Calculated properties

In experiments on AlSb (F-43m), the ionisation energy is 5.2 eV.
Task: estimate the r2SCAN result for the (11-20) surface of wurtzite AlSb (8.7 Å thick layer).
Answer: ionization energy 5.31 eV

Task: estimate the r2SCAN+D3(BJ) result for Mg3ICl5 (P31m, trigonal).
Answer: effective mass of electrons 0.37 m₀

Q: What does WC give for the (10-10) surface of HfTa2C3 (P-3m1) (11.0 Å film)?
A: The computed band gap E_g is 0.00 eV.

Task: estimate the r2SCAN result for tin at the silicon position (SnSi) in TiGeSi (F222, orthorhombic) (1-in-12 replacement).
Answer: lattice parameter a 4.938 Å, lattice parameter b 8.488 Å, c 8.694 Å, mean dopant-site bond length (CN = 10) 2.823 Å and change in average atomic volume 2.010 %

Task: estimate the PBE result for the (110) surface of Sn2SiGe (Imm2) (12.4 Å film, hydrogen-capped).
Answer: distance between the slab's top and bottom atomic planes, not counting H 11.74 Å and closest contact distance among atoms other than hydrogen 2.440 Å

Q: What does r2SCAN give for ordered Ge0.5Si0.5SO (C2, monoclinic) (remark: doubtful: the cell and its end members may not have kept one structure)?
A: The ΔE_mix vs. I-4 GeSiO4 and I-4 GeSiS4 is 66.22 meV per atom.

Q: What does HSE06@PBE give for the (010) surface of GeSi2N4 (P21/m, monoclinic) (5.9 Å thick layer)?
A: The computed E_g^dir is 2.985 eV.

Task: estimate the PBEsol result for LiInAg6O4 (R-3m, rhombohedral).
Answer: formation enthalpy -0.32 eV/atom

Q: What does PET-OMAD-S (machine-learned potential) give for ordered BaZr0.5Ti0.5O3 (Fm-3m, cubic)?
A: The elastic Debye temperature θ_D is 551.1 K.

Experiment gives TiN (Fm-3m) a volume of 9.49 Å³/atom (diffraction).
Task: estimate the PET-MAD-S 1.6 (machine-learned potential) result for rock-salt TiN (Fm-3m).
Answer: average volume per atom 9.5 Å³/atom

Task: estimate the vdW-DF-cx result for VSn4S5Se5 (Cm, monoclinic).
Answer: highest spin magnetic moment among all atomic sites 1.126 μB

Q: What does PET-MAD-S 1.6+D3(BJ) (machine-learned potential) give for AlB3N2P2 (P21/m, monoclinic)?
A: The average volume per atom is 13.1 Å³/atom.

Q: What does SevenNet-l3i5 (machine-learned potential) give for La2YH6F3 (R-3m, rhombohedral)?
A: The formation enthalpy is -1.70 eV/atom.

Q: What does PBE give for the (11-20) surface of ordered Ga0.2Al0.8P0.6Sb0.4 (R3m, rhombohedral) (6.1 Å thick layer) (remark: doubtful)?
A: The work function Φ is 5.12 eV.

Q: What does PBEsol give for TaVNbWO8 (Imm2, orthorhombic)?
A: The average volume per atom is 10.9 Å³/atom.

Q: What does LDA give for monoclinic WP2 (remark: doubtful: it includes the strain energy of another functional's geometry)?
A: The formation enthalpy is -0.48 eV/atom.

Q: What does r2SCAN+D3(BJ) give for the neutral bismuth vacancy (VBi) (site 2 of 5) in Bi5SbTe6 (P3m1, trigonal) (36-atom host supercell, chemical potentials taken from the elemental phases) (remark: doubtful: it includes the strain energy of another functional's geometry)?
A: The formation enthalpy is 1.72 eV.

Task: estimate the PBEsol result for the (11-20) surface of ordered Si0.5Ge0.5 (P-3m1, trigonal) (5.9 Å slab, dangling bonds saturated with H) (remark: doubtful: it includes the strain energy of another functional's geometry).
Answer: surface energy γ relative to the bulk crystal and gas-phase H2 0.250 J/m^2

Q: What does PBEsol give for the neutral gold vacancy (VAu) in a sheet of AuInSe2 (36-atom host supercell, chemical potentials taken from the elemental phases) (remark: doubtful: it includes the strain energy of another functional's geometry)?
A: The formation enthalpy is -1.02 eV.

Task: estimate the PBE result for the (010) surface of HfSnO4 (Cmmm, orthorhombic) (13.6 Å thick layer).
Answer: electron affinity χ 5.87 eV

Q: What does PBE+D3(BJ) give for Sc substituting for Mo in TiMoSe4 (P-6m2) (1 in 4)?
A: The substitutional energy is -0.21 eV.

Q: What does HSE06 give for a 2D sheet of ordered BiSbSe0.5STe1.5?
A: The ionization energy is 5.67 eV.

Q: What does PBE give for HfZrAs4 (Pmn21)?
A: The density of states within about 0.4 eV of the Fermi energy is 0.169 states/eV per atom.

Q: What does PET-MAD-S 1.6 (machine-learned potential) give for the (100) surface of Ru2CuAl6 (C2/m, monoclinic) (4.2 Å thick layer)?
A: The surface formation energy is 1.58 J/m^2.

As measured, MgO (Fm-3m) has an ionisation energy of 6.7 eV (MIES).
Task: estimate the rSCAN result for the (10-10) surface of h-MgO (P63/mmc) (12.2 Å film).
Answer: ionization energy 5.59 eV

Task: estimate the PBE result for Nb substituting for Zr in HfTiZr2O8 (Fmm2) (1 in 4).
Answer: net μ_spin per cell 1 μB

Q: What does LDA give for the (10-10) surface of NaLi2H3 (P-3m1) (10.5 Å film)?
A: The ionization energy is 3.52 eV.

Q: What does PBE give for the neutral scandium self-interstitial (Sc_i) in ScIn3O6 (R3, rhombohedral) (supercell size: 30 atoms)?
A: The maximum displacement of a host atom from its unrelaxed position is 0.749 Å.

Task: estimate the LDA result for the (11-20) surface of ordered CdSe0.5Te0.5 (P3m1, trigonal) (11.1 Å thick layer).
Answer: electron affinity χ 4.23 eV

Task: estimate the r2SCAN result for the neutral aluminum vacancy (VAl) in tetragonal Pt3Al (P4/mbm, tetragonal) (32-atom simulation cell, Pt-rich chemical potentials) (remark: doubtful: it includes the strain energy of another functional's geometry).
Answer: formation enthalpy 0.63 eV

As measured, Cu2NiSn (alloy, Fm-3m) has a formation enthalpy of -56.39 kJ/mol (298 K, tin solution drop calorimetry).
Q: What does PBEsol give for Cu2NiSn (Pmn21, orthorhombic)?
A: The formation enthalpy is -0.10 eV/atom.

When GaSe (P-6m2) is measured, the ionisation energy is 5.4 eV (ultraviolet photoemission in ultrahigh vacuum).
Q: What does HSE06+D3(BJ) give for a 2D sheet of 4H-GaSe (4-layer-thick film)?
A: The ionization energy is 5.67 eV.